DFT results

[r2SCAN] CrB2 (R-3m): largest atomic moment = 1.41 μB, magnetisation = 0.00 T, size of the spin polarisation at Fermi level = 0.00 %, lead of parallel spins over the best other order = -69 meV per magnetic atom; vs experimental value: CrB2 (P6/mmm): ordered moment 0.5 μB (for Cr, in a cycloidal order, by neutron scattering, on a very thin sample)